First-principles data

[DFT-PBEsol] MoP (P3m1), neutral Mo vacancy, under +1.2% of biaxial strain in the (0001) plane, 36-atom cell: mean outward shift of the defect site's first shell of neighbours = -0.044 Å, largest shift of a host atom = 0.052 Å
[DFT-PBEsol] Co₄MoNb (F-43m), Sc on the Nb site, 1 in every 4 substituted: density of states within about 0.4 eV of the Fermi level = 1.630 states/eV per atom, spin polarisation near the Fermi level = -0.59 %, net spin moment of the cell = 0.488 μB, largest spin moment on one atom = 0.033 μB
[DFT (LDA)] ordered Li₀.₈Na₀.₂F (I4/mmm), Zn on the Li site (site 1 of 2), 1 in every 20 substituted (remark: doubtful: it includes the strain energy of another functional's geometry): substitution energy = 5.47 eV
[PBEsol+D3(BJ)] brucite-type CdH₂O₂, two-dimensional structure, 4 monolayers: cleavage energy = 1.01 J/m²
[DFT-HSE06] O₄SiTi (P2): calculated widest gap near the Fermi level = 5.210 eV, calculated gap between filled and empty levels = 5.210 eV
[BLYP] AlN₂Zr (P-3m1), (10-10)-oriented surface, 7.8 Å thick film: work function = 3.58 eV
[DFT-PBEsol] AsGa₂InP₂ (Cm): energy of formation = -0.30 eV per atom
[GLLB-SC] GeN₈Si₃Zn₄ (P1) (remark: doubtful): hole mass (harmonic mean over directions) = 1.487 m_e
[DFT-r2SCAN] ordered Sb₂Se₁.₅Te₁.₅, two-dimensional structure: ionization potential = 5.18 eV
[DFT (LDA)] tetragonal CuI, two-dimensional structure, 2 monolayers: mean electron mass = 0.27 electron masses
[DFT-PBEsol] AuInSb₂ (P3m1): volume = 31.0 Å³ per atom
[DFT-r2SCAN] rock salt PbSe (Fm-3m), (110)-oriented surface, 11.0 Å thick film: ionization potential = 4.61 eV
[DFT-PBEsol] GaN₄ScY₂ (R3m), (11-20)-oriented surface, 6.6 Å thick film: surface energy = 1.88 J/m²
[HSE06@PBE] GaS (P-6m2), two-dimensional structure, 2 monolayers: ionization potential = 6.46 eV [lab value: GaS (P63/mmc): ionisation energy = 6.5 eV (ultraviolet photoemission in ultrahigh vacuum)]
[DFT-PBEsol] rock salt OSr: lattice constant a = 5.134 Å [lab value: a = 5.134 Å (rock-salt)]
[PBE+D3(BJ)] CGeSiSn (P3m1), As on the Sn site, 1 in every 9 substituted (remark: doubtful: it includes the strain energy of another functional's geometry): substitution energy = 1.48 eV